Crystal  Space group  System  experiment  Method  Remark  Result
Cu2Sn2AsBiSb2  C2  -  -  r2SCAN  without LO-TO splitting  highest-frequency Γ mode without LO–TO splitting 252 cm⁻¹
Cs2ThIBr5  Cm  -  -  r2SCAN  -  V/N 41.5 Å³ per atom
Si3GeC6  Cm  -0.75% biaxial strain in the (100) plane  -  PET-MAD-S 1.6 (machine-learned potential)  without LO-TO splitting  highest-frequency Γ mode without LO–TO splitting 991 cm⁻¹
Ag3PS4 (silver tetrathiophosphate)  I-42m  -  -  SevenNet-0 (machine-learned potential)  without LO-TO splitting  highest-frequency Γ mode without LO–TO splitting 400 cm⁻¹
InBN2  P-4m2  +1.5% [001] uniaxial strain  -  r2SCAN  -  average transverse strain -0.469 %
η-AuSn4  Ccce  +0.8% isotropic strain within the (010) plane  -  PBEsol  without LO-TO splitting  highest-frequency Γ mode without LO–TO splitting 139 cm⁻¹
PdS2Cl6  P-1  at 4 gigapascals  -  HSE06+D3  -  a 3.904 Å; unit cell dimension b 6.715 Å; c-axis lattice parameter 7.855 Å; crystal density 3.251 g/cm^3; mean distance to the closest neighbouring atom 2.084 Å; shortest bond length from Cl to its first coordination sphere 1.981 Å
AlB5P5As  Pm  -  -  HISS  -  calculated E_g 0.81 eV
Ti2AgGa  Fm-3m  with the lattice vectors of Sc2AgGa  -  N12-SX  -  calculated E_g 0.00 eV
L10 CoPt  P4/mmm  +1% [001] uniaxial strain  CoPt (P4/mmm): ordered moment 1.7 μB (for Co, on a powder)  r2SCAN  -  N(E) within ~0.2 eV of E_F 0.742 states/eV per atom; Fermi-surface average of v_F 4.682 10⁵ m/s; spin polarization near the Fermi level -59.98 %; highest spin magnetic moment among all atomic sites 2.165 μ_B; strain energy 0.973 meV per atom; uniaxial tensile stress (negative in compression) 2.036 GPa
Mg6GeO8  Fm-3m  -3% isotropic strain within the (001) plane  -  PET-OMAD-S (machine-learned potential)  -  V/N 9.5 Å³ per atom
In4LaY  F-43m  -  -  PBEsol  -  V/N 25.4 Å³ per atom